Simulation summary

Al₉Fe₂Ba (space group P6/mmm), -0.5% biaxial strain in the (0001) plane by MS2 → calculated electronic band gap 0.0 eV; vs experiment: unstrained Al9Fe2Ba (hexagonal Al9Fe2Ba type, P6/mmm): band gap = 0 eV (metallic, no gap)